Computed values

LDA predicts that hafnium dioxide (space group P42/nmc) has an electron effective mass of 0.77 m_e.

PBE predicts that YCrB2 (space group P63/mmc) has a lattice constant a of 3.431 Å and a lattice constant c of 10.39 Å.

PBE+D3(BJ) predicts that ReMoSe4 (space group P-6m2) has a volume of 19.4 Å³/atom.

PBE+D3(BJ) gives GaTlSSe (space group P-6m2) a formation energy of -0.35 eV/atom.

PBE predicts that nickel tantalate (space group P-1) (+2% biaxial strain parallel to (001)) has a largest spin moment on one atom of 1.599 μB. Experimentally, unstrained NiTa2O6 (P42/mnm) has an ordered moment of 1.6 μB (for Ni, 1.5 K, neutron powder diffraction).

PET-MAD-S 1.6 (machine-learned potential) gives Nb5C2Ge2Sn (space group R3m) (remark: without LO-TO splitting) a highest zone-center phonon of 652 cm-1.

PBE0@PBE gives Si3GeO8 (space group C2) (under +2.25% shear between [010] and [001]) a calculated band gap of 7.50 eV.

MEAM (force field) gives PdNi6 (space group Immm) (-0.8% biaxial strain in the (010) plane) an energy relative to the unstrained cell of 1.004 meV/atom and a mean in-plane stress, positive in tension of -1.766 GPa.

MACE-MPA-0 (machine-learned potential) gives MoWN2 (space group Pmm2) (-3% biaxial strain parallel to (100)) a volume of 9.6 Å³/atom.

SevenNet-0 (machine-learned potential) gives Nb4BCTe2 (space group P-3m1) a shear modulus (Hill average) of 52.03 GPa, a Young's modulus (Hill average) of 139.5 GPa, an elastic constant C11 of 214.1 GPa, an elastic constant C12 of 123.9 GPa, an elastic constant C13 of 99.62 GPa and an elastic constant C33 of 242.9 GPa.

PBE gives a 2D form of ZnPbSe2 (biaxial in-plane strain ε = +3%) a calculated smallest direct gap of 0.813 eV.

LDA predicts that indium(II) sulfide (space group P63/mmc) (wurtzite starting geometry) (remark: doubtful: it includes the strain energy of another functional's geometry) has an energy relative to the P63/mmc structure of 188.3 meV/atom.

PBE+U predicts that Mn2Cs3O2F7 (space group C2/c) has a volume of 19.6 Å³/atom.

PET-OMat-S (machine-learned potential) gives CoFePb2O6 (space group Fm-3m) a lowest optical phonon at the zone centre (negative if imaginary) of -176.9 cm⁻¹.

SevenNet-l3i5 (machine-learned potential) predicts that Co6Fe (space group Cmcm) has a lowest optical phonon at the zone centre (negative if imaginary) of -46.87 cm⁻¹.

SevenNet-l3i5 (machine-learned potential) predicts that NbRuPb2O6 (space group P4/mmm) has a volume of 13.4 Å³/atom.

PW91 predicts that SiSn (space group C2/c) has a calculated band gap of 0.27 eV.

LDA predicts that zinc silicon nitride (space group R-3m) has a formation energy of -0.67 eV/atom.

vdW-DF-C09 predicts that Li2TaNbO6 (space group R3) (remark: doubtful) has an electron effective mass of 1.30 m_e.

r2SCAN predicts that ZrSi (space group Cmmm) has a density of 5.418 g/cm³, a mean distance to the nearest neighbour of 2.729 Å, a lattice constant a of 3.920 Å, a lattice constant b of 4.913 Å, a lattice constant c of 3.798 Å and a mean distance from the Zr site to its 12 nearest neighbours of 2.992 Å. In experiments on ZrSi (B27, Pnma), the density is 5.69 g/cm³ (calculated from X-ray cell).

r2SCAN gives SnSi7C8 (space group Pm) a volume of 11.0 Å³/atom.

PBEsol gives Pb2Zn2SSe3 (space group Pm) a hole mass (harmonic mean over directions) of 0.587 m_e.

r²SCAN+rVV10 predicts that TlNaO2 (space group R-3m) has a volume of 13.2 Å³/atom.

r²SCAN+rVV10 gives LuMg3 (space group Pm-3m) a bulk modulus of 44 GPa.

MS2 predicts that B1-molybdenum mononitride (space group Fm-3m) has a density of states within about 0.2 eV of the Fermi level of 0.809 states/eV per atom and a mean Fermi velocity of 6.170 10⁵ m/s.

Stillinger-Weber (force field) gives Zn4Te3S (space group P-43m) (-2.4% biaxial strain parallel to (001)) a volume of 25.6 Å³/atom.

MACE-MPA-0 (machine-learned potential) predicts that rutile titanium(IV) oxide has a lowest optical phonon at the zone centre (negative if imaginary) of -111.6 cm⁻¹.

PBEsol predicts that CrNb2Se4 (space group C2/m) (uniaxially strained by +2% along [100]) (remark: doubtful) has a lattice constant a of 13.59 Å, a lattice constant b of 3.325 Å, a lattice constant c of 6.212 Å, a density of 7.258 g/cm³, a mean distance to the nearest neighbour of 2.482 Å and a shortest distance from Nb to its first shell of neighbours of 2.561 Å. In experiments on CrNb2Se4 (C2/m), a = 14.03, b = 3.481, c = 6.28 Å (diffraction, on the paper's own axes).

WC gives GaAlSc2N4 (space group Pmmm) an electron effective mass of 0.27 m_e.

PBEsol gives PtRhRu2 (space group P3m1) (uniaxially strained by -1.2% along [1-100]) (remark: doubtful: the k-mesh, or the interpolation on it, may be too coarse) a density of states within about 0.2 eV of the Fermi level of 1.202 states/eV per atom.

EAM (force field) predicts that PdPtCo2 (space group Pmmm) (+1.5% biaxial strain parallel to (001)) has a volume of 13.2 Å³/atom.

LDA (VWN) predicts that Fe2MgB2 (space group I4/mmm) (in the LuFe2B2 lattice) has a magnetic moment of 0.49 μB/atom.